First-principles data

PET-MAD-S 1.6 (machine-learned potential) run on tetragonal Ba2Zn2AsSbF2 in No. 99, -0.5% uniaxial strain along [100] finished: energy relative to the unstrained cell = 0.141 meV/atom, uniaxial stress, positive in tension = -0.397 GPa
DFT-r2SCAN run on zinc-blende beryllium selenide, -0.5% biaxial strain in the (001) plane finished: mean electronic relative permittivity = 5.578, long-wavelength refractive index (mean over directions) = 2.362, birefringence (extraordinary less ordinary index) = 0.007 [expt.: unstrained BeSe (F-43m): electronic permittivity 6.1]
DFT-r2SCAN run on YSc2In3Te4S2 in C2 finished: density = 5.173 g/cm³, mean distance to the nearest neighbour = 2.891 Å, lattice constant a = 7.135 Å, lattice constant b = 12.40 Å, lattice constant c = 8.402 Å, β of the conventional cell = 108.6 °
DFT-PBEsol run on trigonal Nb2Si3C5 in No. 156 finished: lowest optical phonon at the zone centre (negative if imaginary) = 58.97 cm⁻¹
DFT-HSE06 run on tetragonal Y2ZrP3 in No. 139, +0.5% biaxial strain in the (001) plane finished: density of states within about 0.2 eV of the Fermi level = 0.230 states/eV per atom, energy relative to the unstrained cell = 0.870 meV/atom, mean in-plane stress, positive in tension = 1.354 GPa
PET-OMat-S (machine-learned potential) run on Cu3TaS2Te2 in Cmm2 finished: shear modulus (Hill average) = 21.39 GPa, Young's modulus (Hill average) = 53.10 GPa, Poisson's ratio (Hill average) = 0.241, longitudinal speed of sound in a polycrystal = 3.232 km/s, transverse speed of sound in a polycrystal = 1.888 km/s, elastic Debye temperature = 216.4 K
r2SCAN+D3(BJ) run on 1T-hafnium diselenide finished: computed smallest direct gap = 1.789 eV [expt.: smallest direct gap 2.02 eV (1T, reflectivity)]
TPSS run on Ti3Au in I4/mmm finished: volume = 16.5 Å³/atom [expt.: Ti3Au (Pm-3m): volume 17.83 Å³/atom (diffraction)]
DFT-r2SCAN run on rhombohedral BaTiO3 in R3m (remark: doubtful: two programs disagree under PBEsol) finished: static dielectric constant = 37.8 [expt.: static permittivity 500 (trigonal perovskite, 173 to 203 K, approximate, below 100 MHz)]
PET-OMat-S (machine-learned potential) run on MoN2 in P63/mmc, +2.4% uniaxial strain along [1-100] finished: energy relative to the unstrained cell = 8.164 meV/atom, uniaxial stress, positive in tension = 12.05 GPa
DFT-PBEsol run on tetragonal NaGaO2 (sodium gallate) in No. 122, -3% biaxial strain in the (100) plane, other dimensions held finished: computed band gap = 2.92 eV
HSE03 run on trigonal SnGe9Si2 in No. 156 finished: computed band gap = 0.00 eV
DFT (LDA) run on tetragonal MnPd8 in No. 139 finished: magnetic moment = 0.53 μB/atom
r2SCAN+D4 run on In2PAs in P3m1 (remark: doubtful: it includes the strain energy of another functional's geometry) finished: formation energy = -0.36 eV/atom
DFT-PBEsol run on hexagonal SiSn in No. 187, +1% biaxial strain in the (0001) plane finished: lowest optical phonon at the zone centre (negative if imaginary) = 45.64 cm⁻¹, mean lattice thermal conductivity at 300 K = 46.95 W/(m K), lattice thermal conductivity across the c axis at 300 K = 51.50 W/(m K), lattice thermal conductivity along the c axis at 300 K = 37.83 W/(m K), mean lattice thermal conductivity at 300 K with a single isotope of each element = 54.50 W/(m K)
DFT-PBEsol run on tetragonal AgReO4 (silver perrhenate) in No. 82 finished: shear modulus (Hill average) = 0.95 GPa, Young's modulus (Hill average) = 2.57 GPa, elastic constant C11 = 4.78 GPa, elastic constant C12 = 0.60 GPa, elastic constant C13 = 3.06 GPa
DFT-PBEsol run on hexagonal Lu2Ni2GeSi in No. 187 finished: density of states within about 0.2 eV of the Fermi level = 0.546 states/eV per atom, shear modulus (Hill average) = 64.31 GPa, Young's modulus (Hill average) = 163.6 GPa, elastic constant C11 = 248.4 GPa, elastic constant C12 = 100.4 GPa, elastic constant C13 = 86.62 GPa
DFT-HSE06 run on rhombohedral Ga4Al3P3Sb4 in No. 160, +2.25% shear strain between [0001] and [1-100] finished: computed smallest direct gap = 0.187 eV, energy relative to the unstrained cell = 1.467 meV/atom, shear stress = 0.826 GPa
MN15 run on Ba3PbTa2O9 in P-3m1 finished: computed smallest direct gap = 5.274 eV
HSE12s run on Nb5Mo3 in P4/mmm, at 3 GPa finished: density of states within about 0.2 eV of the Fermi level = 0.721 states/eV per atom
DFT-PBEsol run on rhombohedral MgLu2SiO6 in No. 148 (remark: doubtful) finished: hole mass (harmonic mean over directions) = 2.177 m_e
PET-OMat-S (machine-learned potential) run on CdZn3O4 in R-3m (remark: without LO-TO splitting) finished: highest zone-center phonon = 479 cm-1
optB88-vdW run on SrRu2O6 in P-31m finished: volume = 13.9 Å³/atom
DFT-r2SCAN run on orthorhombic Au2Si in No. 36 finished: volume = 18.4 Å³/atom
DFT-r2SCAN run on chalcopyrite CuBSe2 in No. 122, +1.5% uniaxial strain along [110] (remark: without LO-TO splitting) finished: highest zone-center phonon = 581 cm-1
MS0 run on CsRbH2I4 in I422 (remark: doubtful) finished: hole mass (harmonic mean over directions) = 1.035 m_e
SevenNet-l3i5 (machine-learned potential) run on triclinic BaCaGe4S10 in No. 1 (remark: without LO-TO splitting) finished: highest zone-center phonon = 400 cm-1
SCAN run on tetragonal Ba2AuInO4 in No. 123 finished: median energy of the optical transitions = 7.126 eV
DFT-HSE06 run on orthorhombic Sc2AgGa3 in No. 25 finished: density of states within about 0.2 eV of the Fermi level = 0.436 states/eV per atom, shear modulus (Hill average) = 60.01 GPa, Young's modulus (Hill average) = 147.1 GPa, Poisson's ratio (Hill average) = 0.226, longitudinal speed of sound in a polycrystal = 5.230 km/s, transverse speed of sound in a polycrystal = 3.113 km/s
DFT-PBEsol run on cubic NiAu2Zn in No. 225 finished: density of states within about 0.2 eV of the Fermi level = 0.459 states/eV per atom, mean Fermi velocity = 7.623 10⁵ m/s, Drude plasma energy (mean over directions) = 7.266 eV, resistivity times mean free path, ρλ (mean over directions) = 7.584 10⁻¹⁶ Ω m²
DFT-PBEsol run on MgZnSSe in P-4m2, +1% biaxial strain in the (001) plane finished: static dielectric constant = 8.4
r2SCAN+rVV10 run on tetragonal Y2LuFeO in No. 123, at 15 GPa finished: volume = 17.7 Å³/atom